Compound  Space group  experiment  Method  Result
NaLiMgSn  #216  -  r2SCAN  net magnetization 0.00 μB/atom
NaAgF4  I4/mcm  -  r2SCAN+rVV10  calculated smallest direct band-gap energy E$_{g}$,dir 1.84 eV
KInO$_{2}$  #166  -  PBE  formation energy per atom -1.55 eV/atom
montroydite (mercury oxide)  -  band gap 2.15 eV (300 K)  DD-RSH-CAM with spin-orbit coupling  calculated band gap E$_{g}$ 3.79 eV
Cs$_{2}$Li$_{3}$Mn$_{3}$O$_{8}$  #22  -  r2SCAN+U  formation energy per atom -1.67 eV/atom
Rb3NiF7  P4/mbm  volume 16.95 Å³/atom (diffraction)  r2SCAN  V/N 16.7 Å³ per atom
NaAl$_{2}$F$_{7}$  #59  -  r2SCAN+rVV10  ρ 2.98 g/cc; crystal binding energy relative to isolated atoms 5.15 eV/atom
MgCrMoO$_{4}$  #74  -  r2SCAN+U  calculated smallest direct band-gap energy E$_{g}$,dir 2.58 eV
AcVO$_{3}$  #221  -  r2SCAN+U  ρ 8.61 g/cc; E$_{compound}$ − E$_{competing}$ phases 17 meV atom⁻¹
kesterite Cu2CdGeS4  I-4  Cu2CdGeS4 (Pmn21): volume 19.85 Å³/atom (diffraction)  HSE06  V/N 20.2 Å³ per atom
(SeCl$_{3}$)(SO$_{3}$Cl)  #148  -  r2SCAN+D4  V/N 21.8 Å³ per atom
BaBiO$_{2}$I  #63  -  HSE06  calculated band gap E$_{g}$ 4.06 eV
PdSeS  P212121  PdSeS (PdS2 type): band gap 0.65 eV  rev-vdW-DF2  calculated band gap E$_{g}$ 0.00 eV
Li2Fe3Ni9P7  P-6  -  PBEsol  V/N 11.3 Å³ per atom
K$_{2}$Ti$_{5}$O$_{8}$N$_{2}$  #12  -  r2SCAN+rVV10  rigidity modulus 43 GPa; Young modulus 114 GPa
TlGa$_{2}$F$_{7}$  #139  -  HSE06  calculated band gap E$_{g}$ 2.08 eV
UNiP  #194  -  r2SCAN  −ΔE$_{rxn}$ with H2O(s) 2.89 eV per molecule
NaMnVO$_{4}$  #63  -  r2SCAN+U  formation energy per atom -2.32 eV/atom
Y$_{3}$Ge  #63  -  r2SCAN  net magnetization 0.00 μB/atom
KMgAs  #129  -  HSE06  V/N 26.9 Å³ per atom
ordered Zr$_{0.25}$Ti$_{0.75}$Fe$_{2}$  #115  -  r2SCAN  calculated band gap E$_{g}$ 0.00 eV
Ti$_{4}$Nb$_{9}$  #87  -  PBEsol  ρ 7.62 g/cc; N(E$_{F}$) 1.72 per eV per atom
ScRu2In  Fm-3m  -  r2SCAN  calculated band gap E$_{g}$ 0.00 eV
Li$_{3}$Al$_{2}$H$_{8}$(BH$_{4}$)  #36  -  r2SCAN  calculated smallest direct band-gap energy E$_{g}$,dir 6.04 eV
MnPtBe  #194  -  r2SCAN  formation energy per atom -0.57 eV/atom
cubic vacancy-ordered double perovskite rubidium hexaiodotellurate(IV)  -  -  r2SCAN  ρ 4.31 g/cc; E$_{compound}$ − E$_{competing}$ phases 10 meV atom⁻¹; crystal binding energy relative to isolated atoms 2.14 eV/atom
Na2Pd3Si5  Ibam  -  r2SCAN  net magnetization 0.00 μB/atom
caesium silver iron chloride (Cs$_{2}$AgFeCl$_{6}$)  #225  -  r2SCAN  formation energy per atom -1.56 eV/atom
Bi11Sb  Cm  -  r2SCAN+D4  ρ 9.41 g/cc; E$_{compound}$ − E$_{competing}$ phases 3 meV atom⁻¹; N(E$_{F}$) 0.06 per eV per atom
Cs$_{3}$SbSe$_{3}$  #198  -  r2SCAN+rVV10  net magnetization 0.00 μB/atom
Mn$_{2}$Ni$_{3}$Sb$_{2}$  #224  -  r2SCAN  ρ 8.23 g/cc; E$_{compound}$ − E$_{competing}$ phases 120 meV atom⁻¹; crystal binding energy relative to isolated atoms 3.86 eV/atom; N(E$_{F}$) 0.58 per eV per atom
KPt$_{2}$S$_{3}$  #166  -  PBE  formation energy per atom -0.70 eV/atom